Computed values

formula; space group; case; method; remark; result; observed
wurtzite BAs; P63mc; P substituting for As, 1 in 18; GFN1-xTB (tight binding); -; "calculated widest gap near the Fermi level 2.043 eV; calculated gap between filled and empty levels 2.043 eV"; undoped BAs (zincblende, F-43m): band gap = 1.82 eV
SnGeO4; P-42_1m, No. 113; (100) surface, 7.0 Å thick film; PBE0@PBE; -; calculated smallest direct gap 3.911 eV; -
InGaAlAs3; P3m1, No. 156; neutral Al antisite on the As site (AlAs) (next to 3 Al and 1 Ga), 24-atom supercell; DFT-PBE; -; "mean outward shift of the defect site's first shell of neighbours 0.073 Å; largest shift of a host atom 0.117 Å"; -
Li2Mg3As2S; P4/mmm; Si substituting for As, 1 in 8; AM05; -; density of states within about 0.4 eV of the Fermi level 0.217 states/eV per atom; -
Y2InAlO6; R3, No. 146; -; DFT-PBE; -; "density 5.472 g/cm³; mean distance to the nearest neighbour 2.042 Å; lattice constant a 5.491 Å; lattice constant c 14.49 Å; mean distance from Y to its 6 nearest neighbours 2.290 Å"; -
Ti4C2Te3Se; Amm2, No. 38; -; optB88-vdW; -; volume 22.6 Å³ per atom; -
LiSbTe2; P-3m1; neutral Sb-on-Te antisite, 36-atom cell; DFT-PBEsol; -; "mean outward shift of the defect site's first shell of neighbours -0.040 Å; largest shift of a host atom 0.129 Å"; -
Ta2O5; Cmmm, No. 65; (010) surface, 6.4 Å thick film; DFT-PBEsol; -; electron affinity 3.67 eV; Ta2O5 (phase not stated): electron affinity = 3.3 eV
PdSeS; Pca21; (100) surface, 8.5 Å film; DFT-PBEsol; doubtful: the gap is so narrow that the bands may be crossed or inverted; calculated band gap 0.08 eV; bulk PdSeS (alloy, Pbca): band gap = 0.65 eV
MgIr2Si; Fm-3m, No. 225; neutral Ir antisite on the Mg site (IrMg), 32-atom supercell; DFT-PBEsol; -; density of states within about 0.4 eV of the Fermi level 0.422 states/eV per atom; -
SbAs4; C2/m, No. 12; -; DFT-PBE; -; "lattice constant a 7.644 Å; lattice constant b 3.934 Å; lattice constant c 16.22 Å"; -
InAlSb2; P3m1, No. 156; (11-20) surface, 8.9 Å thick film; DFT-PBEsol; -; electron affinity 3.94 eV; -
TaNiSi2; Pmn2_1, No. 31; -; DFT-PBE; -; density of states within about 0.2 eV of the Fermi level 0.531 states/eV per atom; -
NaBiSe2; R3m, No. 160; (11-20) surface, 7.4 Å thick film; DFT-PBEsol; -; "mean distance to the nearest neighbour 2.671 Å; distance between the film's outermost nuclei 5.138 Å; shortest distance between two atoms 2.571 Å"; -
NiMoP2; P63/mmc; (11-20) surface, 6.6 Å film; MACE-MPA-0 (machine-learned potential); -; surface energy 1.67 J/m²; -
Ge2Sb2S5; P-3m1, No. 164; sheet, 1 monolayer; rev-vdW-DF2; -; ionization energy 5.77 eV; -
zabuyelite (Li2CO3); -; (001) surface, 5.6 Å thick film; DFT-PBE; -; ionization energy 5.99 eV; -
CsCl-type KBr; -; neutral interstitial H (H_i), 32-atom supercell; HSE06@PBE; -; "calculated widest gap near the Fermi level 2.705 eV; calculated gap between filled and empty levels 2.705 eV; net spin moment of the cell 1 μB; largest spin moment on one atom 0.196 μB"; undoped KBr (Fm-3m): band gap = 7.4 eV
B6N3As2P; P31m; -; GFN1-xTB (tight binding); -; electron effective mass 0.56 electron masses; -
Y2Ni2SiTe; R3m, No. 160; (11-20) surface, 8.6 Å thick film; hybrid DFT (HSE06); -; ionization energy 3.21 eV; -
In2AlGaS6; R3, No. 146; -; DFT-PBEsol; doubtful; "mean electronic relative permittivity 9.327; long-wavelength refractive index (mean over directions) 3.054"; -
TaP; P-6m2, No. 187; -; DFT-PBE; -; "density of states within about 0.4 eV of the Fermi level 0.187 states/eV per atom; shear modulus (Hill average) 127.0 GPa; Young's modulus (Hill average) 315.1 GPa; elastic constant C11 292.9 GPa; elastic constant C12 118.4 GPa; elastic constant C13 155.3 GPa"; -
WMoN; I-4m2, No. 119; (100) surface, 6.3 Å thick film; rSCAN; -; work function 4.05 eV; -
In3GaN4; P3m1; neutral N vacancy (site 2 of 4), 32-atom cell, from the pure elements; MACE-MPA-0 (machine-learned potential); -; formation energy 1.12 eV; -
Mg5Zn2O7; C2/m, No. 12; neutral missing O atom (VO) (next to 5 Mg and 1 Zn), 56-atom supercell; PBE0@PBE; -; "calculated widest gap near the Fermi level 3.895 eV; calculated gap between filled and empty levels 3.895 eV"; -
Rb2TeBr5Cl; I4mm, No. 107; -; MACE-MPA-0 (machine-learned potential); doubtful: the cell and its end members may not have kept one structure; energy of mixing from Rb2TeCl6 and Rb2TeBr6 in the Fm-3m structure 1.470 meV/atom; -
Ti3Co3Ge2Si; P3, No. 143; neutral missing Ge atom (VGe) (next to 6 Co and 3 Ti), 27-atom supercell, elemental reference states; DFT-PBEsol; -; formation energy 2.80 eV; -
Nb2AlC MAX phase; P63/mmc; -; DFT (r2SCAN); -; formation energy -0.63 eV per atom; -
TaNbC2; P4/mmm; -; DFT (r2SCAN); -; "density of states within about 0.4 eV of the Fermi level 0.328 states/eV per atom; energy of mixing from TaC and NbC in the Fm-3m structure -1.551 meV/atom"; -
Al2AsSb; R3m, No. 160; -; DFT-PBE; -; volume 26.7 Å³ per atom; -
La3Y3Nb2O14; Pm, No. 6; -; DFT-PBEsol; -; volume 13.7 Å³ per atom; -
Al2NP; R3m; (11-20) surface, 6.9 Å film; DFT-PBEsol; -; ionization energy 5.31 eV; -